Computed values

Calculations on half-Heusler LuPtBi (F-43m) with BLYP yield a volume per atom of 26.2 Å³/atom.
Calculations on alpha-Ta5Si3 (I4/mcm, no. 140) with DFT (r2SCAN) yield a volume per atom of 15.8 Å³/atom. Experiment gives it a volume of 15.76 Å³/atom (diffraction).
With r2SCANh, we obtain for cubic K (Im-3m, no. 229) a volume per atom of 76.6 Å³/atom. Experimentally, K (Im-3m) has a volume of 71.77 Å³/atom (66 K, diffraction).
With DFT (LDA), we obtain for hexagonal NbB2 a volume per atom of 8.9 Å³/atom.